DFT results

We ran r2SCAN on CdAlBiTe (Pca2₁, #29) and found that its rigidity modulus is 19 GPa and its Young's modulus is 49 GPa.
In the lab, LaAlO3 (R-3c) shows a thermal conductivity of 11.5 W/(m K) (295 K, dc heated bar). We ran PBEsol on rhombohedral LaAlO₃ (temperature: 300) and found that its lattice thermal conductivity along the most conductive direction at 300 K from the Boltzmann transport equation with PBEsol is 9.07 W m-1 K-1, its average lattice thermal conductivity of the isotopically pure crystal at 300 K (BTE, PBEsol) is 7.72 W m-1 K-1, its proportion of heat-carrying phonon scattering caused by 4-phonon interactions at 300 K (Peierls-Boltzmann equation, DFT-PBEsol) is 10.0 %, its MFP above which phonons contribute half of κL at 300 K from the Boltzmann transport equation with PBEsol is 3.3 nm, its κ_lat (a axis, 300 K, PBEsol BTE) is 7.03 W m-1 K-1 and its κph,b (300 K, PBEsol BTE) is 7.03 W m-1 K-1.
Experiment gives Bi3Se4 (R-3m) a volume of 29.67 Å³/atom (diffraction). We ran optB86b-vdW on Bi₃Se₄ (R3̄m, #166) and found that its cell volume per atom is 29 Å³ per atom.
We ran G0W0 with spin-orbit coupling on RbNbO3 (P4mm) and found that its calculated VBM–CBM gap is 3.4 eV.
When the (210) facet of Zr₁₀NiSnSb₄ (I422, #97) (NM calculation) is calculated with r2SCAN, the E_surf is 1.6 J/m2.
We ran r²SCAN+rVV10 on the (0001) facet of Bi₁₀Te₃ (R3̄m, #166) and found that its work function is 4.1 eV.
We ran r2SCAN on Ti₂NbGe₂ (P4/mbm, #127) and found that its magnetization M is 0.0 μB per atom.
When the (210) facet of ZrPdSb (Pnma, #62) is calculated with r2SCAN, the work function is 4.2 eV.
We ran HSE06 on Ca₃Ge₂P₄ (P2₁/c, #14) and found that its calculated VBM–CBM gap is 1.4 eV.
When LaPr₃Al₄O₁₂ (R32, #155) is calculated with HSE06, the lattice thermal conductivity (LTC) along the highest-LTC direction, HSE06-BTE, 300 K is 8.82 W m-1 K-1 and the HSE06 gain in phonon thermal conductivity at 300 K on removing isotope scattering is 0.08 %.
We ran Boltzmann equation in r²SCAN on Ruddlesden-Popper Ba2ZrO4 (I4/mmm) and found that its fraction of the phonon thermal conductivity carried by interband tunneling at 300 K (r2SCAN BTE) is 8.36 %, its highest-to-lowest directional ratio of lattice thermal conductivity κl at 300 K obtained by solving the BTE with r2SCAN force constants is 1.29, its minimum principal component of κph(300 K) from the BTE at the r²SCAN level is 3.03 W m-1 K-1, its mean relative phonon linewidth at 300 K (r2SCAN) is 4.5 % and its r2SCAN BTE lattice thermal conductivity at 300 K, averaged over x, y and z is 3.62 W m-1 K-1.
We ran r2SCAN on the (101̄) facet of Co₁₉Si₈B₄ (C2, #5) and found that its E_surf is 2.3 J/m2.
We ran r2SCAN on Mg₃HgTe₄ (P4̄3m, #215) and found that its lattice contribution to the thermal conductivity at 300 K, maximized over direction (Boltzmann equation, r2SCAN functional) is 2.54 W m-1 K-1 and its relative increase in r²SCAN κ_lat at T = 300 K on removing phonon-isotope scattering is 2.14 %.
We ran r2SCAN on SrIrSi₃ (I4mm, #107) and found that its rigidity modulus is 57 GPa and its Young's modulus is 147 GPa.
We ran r²SCAN+rVV10 on CaCd₂S₃ (Imm2, #44) and found that its magnetization M is 0.0 μB per atom.
We ran r2SCAN on the (110) facet of MgRu₂Sb (Fm3̄m, #225) and found that its E_surf is 1.7 J/m2.